DFT results

Formula  Symmetry  Case  expt.  Method  Remark  Result
pyrochlore Lu2Ti2O7  -  -  -  DFT (r2SCAN)  -  magnetic moment 0.00 μ_B/atom
Ti4N3H  Pm-3m  -  -  DFT (r2SCAN)  -  magnetic moment 0.00 μ_B/atom
WOCl4  I4  -  -  hybrid DFT (HSE06)  -  calculated energy gap 2.90 eV
tetragonal Al1 Li4 Sc1  P4/nmm, tetragonal  -  -  DFT (r2SCAN)  -  formation energy per atom -0.07 eV/atom
Heusler DyPd2In  -  -  volume 18.97 Å³/atom (diffraction)  a learned potential, at 300 K with vibrations, on a structure that the potential relaxed and DFT didn't  -  volume at 300 K from a machine-learned potential including vibrational effects 19.04 Å³ per atom
trigonal Au1 Bi2 Ca2 Na1  P3m1, trigonal  -  -  DFT (r2SCAN)  -  formation energy per atom -0.73 eV/atom
cubic Br6 Rb2 Se1  Fm-3m, cubic  -  -  r²SCAN+rVV10  -  average volume per atom 31.8 Å³ per atom
orthorhombic Ge3 Na1 P3  Pmc2_1, orthorhombic  -  -  an optimally tuned hybrid (PBE-based)  -  tuned SR EXX fraction 22.6 %; spread of the Wannier function used for tuning 5.37 Å²
CsAuSe  Cmcm  -  -  r²SCAN, of the electrons alone, at long wavelengths  -  optical anisotropy Δn 0.475; index of refraction (n) 2.121
orthorhombic Mg3 Pt5  Cmmm, orthorhombic  -  -  DFT (r2SCAN)  -  average volume per atom 15.4 Å³ per atom
orthorhombic La1 N1 O2 Ti1  Ima2, orthorhombic  -  -  hybrid DFT (HSE06)  -  calculated minimum direct band gap 2.28 eV; calculated density 6.35 g/cm³
Hg2MoTe2O8  C2/c  -  -  hybrid DFT (HSE06)  without LO-TO splitting  top zone-centre optical mode 953 cm-1
In3O3(BO3)  P63/m  -  -  DFT (r2SCAN)  -  magnetic moment 0.00 μ_B/atom
LaAuAs2  P21/m  -  -  DFT (r2SCAN)  -  magnetic moment 0.00 μ_B/atom
cubic In1 La1 Li2  F-43m, cubic  -  -  DFT (r2SCAN)  -  average volume per atom 25.4 Å³ per atom
MgPd2Cu  Fm-3m  element: Cu  -  r²SCAN, harmonic  -  square root of the one-axis MSD of copper atoms at 298 K calculated with the r²SCAN functional 0.087 Å
monoclinic O6 Sr2 Te1 Zn1  C2/m, monoclinic  -  -  r²SCAN, averaged at 300 K  -  direction-averaged hole mass 1.88 m_0
orthorhombic Sb2S3  -  spin polarisation off  Sb2S3 (Pnma): smallest direct gap 1.72 eV (single crystal, direct, optical absorption)  r²SCAN+rVV10  -  calculated minimum direct band gap 1.60 eV
Zr2AsTe2  R-3m  -  -  DFT (PBEsol)  -  electrical resistivity due to phonon scattering at 300 K along the least resistive direction 31.91 μΩ cm; resistivity anisotropy ρ_max/ρ_min 2.23; ρph(77 K) from Ziman's resistivity formula 6.31 μΩ cm; temperature coefficient of the phonon-limited resistivity at 300 K 0.36 % per K; Drude transport lifetime τtr at T = 300 K 9.1 fs; ħω_p (PBEsol) 3.70 eV
HoTiB4  P6/mmm  -  -  DFT (r2SCAN)  4f levels left out  calculated energy gap 0.00 eV
orthorhombic Br1 N3 Pb1  Pnma, orthorhombic  -  -  DFT (r2SCAN)  -  optical dielectric constant 5.00; min. optical phonon freq. (Γ point) 22 cm-1; ω_max(Γ) with LO–TO splitting 2191 cm-1
LaCuGe2  Cmcm  (110) surface  -  DFT (r2SCAN)  -  work function Φ 2.90 eV
tetragonal Al1 Ca1 La1 O4  I4mm, tetragonal  -  -  PBEsol, at 300 K with vibrations  -  vibrationally corrected PBEsol equilibrium volume at 300 K 12.11 Å³ per atom
orthorhombic Cu8 K3 Te10  Immm, orthorhombic  -  -  DFT (r2SCAN)  -  formation energy per atom -0.38 eV/atom
monoclinic Ga2 Ge1 S2 Si1  P2_1/m, monoclinic  -  -  a calculation of effective masses (r²SCAN on HSE06's structure, without spin-orbit coupling)  or more  highest hole effective mass in any crystal direction 50 m_0
monoclinic Cu3 Lu5 Ni1 Y1  Cm, monoclinic  -  -  DFT (r2SCAN)  -  highest zone-centre vibrational wavenumber excluding the longitudinal-optical (LO) shift 174 cm-1; wavenumber of the softest optical phonon 53 cm-1; in-phase vibration frequency of Y and its periodic replicas 115 cm-1
monoclinic Br5 Cl1 Cs2  P2_1/m, monoclinic  -  -  r²SCAN+rVV10 with independent particles and HSE06's gap, at 589 nm  -  double refraction at 589 nm (if that is longer than the direct-gap wavelength) 0.796; refractive index at 589 nm (for photon energies below the direct gap) 2.13
hexagonal Ag3 Bi2 Li1 Na2  P6/mmm, hexagonal  -  -  HSE06 with spin-orbit coupling  -  HSE06+SOC band gap 0.70 eV; topological bandgap Eg,topo (HSE06) 0.70 eV
hexagonal As1 Cu1 Sr1  P6_3/mmc, hexagonal  -  -  r²SCAN, harmonic  -  mean force constant of Sr (r2SCAN) 73 N/m
Na2CaSiO4  Pc  -  -  DFT (PBEsol)  -  maximum longitudinal piezoelectric constant e33 0.90 C m⁻²; maximum longitudinal piezoelectric strain coefficient 19.7 pC/N; largest g33 over all crystal orientations 246.2 mV m/N; max. piezoelectric shear coefficient d_shear 26.7 pC/N; hydrostatic charge constant (dh) 2.3 pC/N; maximum thickness-mode coupling k_t² for longitudinal bulk acoustic waves 14.2 %
cubic Li1 Na2 Sb1 Se3  P2_13, cubic  -  -  HSE06, on the structure from r²SCAN+rVV10  -  optical dielectric constant ε∞ calculated with HSE06 5.79
tetragonal Ba2 La1 Li1 Pb2  P-4m2, tetragonal  -  -  DFT (r2SCAN)  -  calculated minimum direct band gap 0.10 eV